Simulation summary

Ta3Ru2 (P4/mmm), under 4.5 GPa / SevenNet-l3i5 (machine-learned potential) / atomic volume 16.2 Å³/atom
La2S2Te (I4/mmm), at 6 GPa / PBE+D3 / atomic volume 26.3 Å³/atom
cubic SrTiO3 / PET-MAD-S 1.6 (machine-learned potential) / atomic volume 11.9 Å³/atom [experiment: volume = 11.85 Å³/atom (diffraction)]
Ba2CdO3 (C2/c) / GGA-PBEsol / atomic volume 18.8 Å³/atom
LiSbS3 (R3c) / PET-OMAD-S (machine-learned potential) / atomic volume 19.9 Å³/atom
L21 MnNi2Sn / LDA / atomic volume 12.8 Å³/atom [experiment: volume = 13.85 Å³/atom (diffraction)]
ordered Ta0.5Nb0.5Bi (Cm) / GGA-PBE / atomic volume 23.7 Å³/atom
ordered Sc0.4In0.2Al0.4N (Immm), under 1.5 GPa / SevenNet-l3i5 (machine-learned potential) / atomic volume 10.8 Å³/atom
HfSc3N4 (Pm-3m), -1.5% axial strain in the [001] direction / RPBE / atomic volume 11.6 Å³/atom
ordered HgSe0.5Te0.5 (R-3m), under 1.5 GPa / GGA-PBE / atomic volume 26.0 Å³/atom
Co2Pt2GaGe (P-6m2) / GGA-PBEsol / atomic volume 13.4 Å³/atom
Pb2ZrSnO6 (Pmm2) / GGA-PBEsol / atomic volume 14.1 Å³/atom